Computed values

At the DFT (PBEsol) level, Bi1 Pb1 Rh1 (Ima2) shows a V/N of 22.2 Å^3/atom.
According to rigid-ion Morse (force field), TiSiO4 (Imm2) has a V/N of 20.8 Å^3/atom.
According to MACE-MPA-0+D3(BJ) (machine-learned potential), Cd1 Ga1 In1 Se4 (I-4) has a V/N of 27.0 Å^3/atom.
At the PET-MAD-S 1.6 (machine-learned potential) level, CdHgTe2 (P3m1) shows a V/N of 35.4 Å^3/atom.
At the PET-MAD-S 1.6 (machine-learned potential) level, Ag1 Br2 Cl3 Li2 Na2 (Imm2) shows a V/N of 21.6 Å^3/atom.
At the PET-MAD-S 1.6 (machine-learned potential) level, Al3 As4 In1 (P-43m) shows a V/N of 24.2 Å^3/atom.
At the MACE-MPA-0 (machine-learned potential) level, Ge2 Mn6 Si4 Y1 (P6/mmm) shows a V/N of 13.8 Å^3/atom.
At the DFT (PBEsol) level, Ag1 Cu1 S1 (Cmcm) shows a V/N of 17.6 Å^3/atom. As measured, Ag1 Cu1 S1 (Cmcm) has a volume of 18.00 Å³/atom (diffraction).